First-principles data

| compound | space group | case | functional | remark | result | experiment |
|---|---|---|---|---|---|---|
| Cd2HgS2Se | Cmc21 | Ga substituting for Hg, 1 in 6 | optB86b-vdW | doubtful: it includes the strain energy of another functional's geometry | substitution energy -0.50 eV | - |
| tetragonal BFe2 | I4/mcm, tetragonal | - | PBEsol | - | volume 8.7 Å³/atom | volume 9.24 Å³/atom (diffraction) |
| (11-20) Mg2Pb2S5Sn surface | R3m, rhombohedral | 3.9 Å slab | HSE06 | - | computed smallest direct gap 3.087 eV | - |
| CdZnGeO4 | I212121 | neutral Ge interstitial, 28-atom cell | r2SCAN | - | computed widest gap near the Fermi level 0.788 eV; computed gap between filled and empty levels 0.788 eV | - |